Computed values

When CsPH2 in P21, monoclinic is calculated with derived from G0W0 with the Bethe-Salpeter equation (from r2SCAN), the calculated absolute offset of the optical energy gap from 3.1 eV is 0.29 eV. When tetragonal Mn2PtSn in I-4m2 is calculated with DFT-r2SCAN, the density ρ is 10.67 g/cm^3, the atomisation energy per atom is 4.20 eV per atom and the density of states at the Fermi level is 0.28 per eV per atom. We ran DFT-PBE on MgSc2O4 in Cmc21, orthorhombic and found that its calculated electronic band gap is 2.90 eV. We ran DFT-PBE on TmB2C2 in P4/mbm, tetragonal and found that its bulk modulus B0 is 185 GPa. We ran DFT-r2SCAN on LiHfSe2 in P63/mmc and found that its ΔEf is -1.48 eV per atom. When BaLaCuTeSe2 in Cmcm, orthorhombic is calculated with DFT-HSE06, the net magnetic moment μ is 0.00 Bohr magnetons per atom. We ran DFT-r2SCAN on Li7MgN3 in Amm2, orthorhombic and found that its ΔEf is -0.51 eV per atom. We ran DFT-r2SCAN on orthorhombic CaMnO3 and found that its maximal altermagnetic spin-splitting energy is 0.14 eV, its avg. altermagnetic splitting ΔE_avg is 0.019 eV and its energy by which the lowest altermagnetic ordering is favored over its best non-AM competitor is 1.3 meV per magnetic atom. When RbMnO2 in I-42d, tetragonal is calculated with r2SCAN+rVV10, the maximum magnetic moment on an individual atom is 3.06 Bohr magnetons, the magnetisation μ0M is 0.00 T and the FM stabilisation energy against the most favourable competing order is -15 meV per magnetic atom. We ran r2SCAN+U on K2Ni2(TeO3)3 in R3m and found that its maximum magnetic moment on an individual atom is 1.71 Bohr magnetons, its magnetisation μ0M is 0.00 T and its FM stabilisation energy against the most favourable competing order is -4 meV per magnetic atom. We ran DFT-r2SCAN on HgPt3O4 in Cmmm, orthorhombic and found that its density ρ is 12.65 g/cm^3, its energy relative to competing phases is 81 meV per atom and its atomisation energy per atom is 4.06 eV per atom. When ScCuZnP2 in P3m1, trigonal is calculated with DFT-r2SCAN, the net magnetic moment μ is 0.00 Bohr magnetons per atom. We ran DFT-HSE06 on KB3O5 in C2 and found that its mean atomic volume is 12.3 Å^3/atom. When Cs2CoO3 in P-6m2 is calculated with r2SCAN+U, the net magnetic moment μ is 0.00 Bohr magnetons per atom. When TlAlSi2Te6 in P1, triclinic is calculated with DFT-HSE06, the calculated electronic band gap is 2.04 eV. Experimentally, BaFeO3 (perovskite type) has a density of 6.303 g/cm³ (X-ray cell volume). When BaFeO3 in P-3m1, trigonal is calculated with r2SCAN+U, the density ρ is 5.67 g/cm^3 and the energy relative to competing phases is 76 meV per atom. When NaSnP (P63mc) is measured, the optical gap is 0.95 eV (from a Tauc plot for an indirect gap, at an unstated temperature, by diffuse reflectance). We ran DFT-HSE06 on NaSnP in P63mc and found that its calculated electronic band gap is 1.07 eV. Experimentally, Ni3Sb (Pmmn) has a volume of 13.02 Å³/atom (diffraction) and a formation enthalpy of -75.3 kJ/mol, or -0.195 eV/atom (δ). When delta-Ni3Sb (compare: mixture) is calculated with DFT-PBEsol, the volume V from the PBE functional revised for solids (PBEsol) is 12.40 Å^3/atom and the energy of formation ΔEf (GGA-PBEsol) is -0.182 eV per atom. When BiCdO2I in Cc, monoclinic is calculated with r2SCAN+rVV10, the net magnetic moment μ is 0.00 Bohr magnetons per atom. When (As4S4)(NH3)2 in C2, monoclinic is calculated with r2SCAN+D4, the density ρ is 2.58 g/cm^3. We ran r2SCAN+D4 on IrSeBr in C2/m, monoclinic and found that its density ρ is 8.47 g/cm^3. We ran DFT-r2SCAN on Sr5TlAl5 in P-6m2, hexagonal and found that its mean atomic volume is 29.2 Å^3/atom. When MgBP3O10 in C2, monoclinic is calculated with DFT-HSE06, the net magnetic moment μ is 0.00 Bohr magnetons per atom. We ran DFT-HSE06 on Sr3Lu9O15N in Pm and found that its calculated minimum direct band gap is 4.06 eV, its density ρ is 9.05 g/cm^3 and its energy relative to competing phases is 46 meV per atom.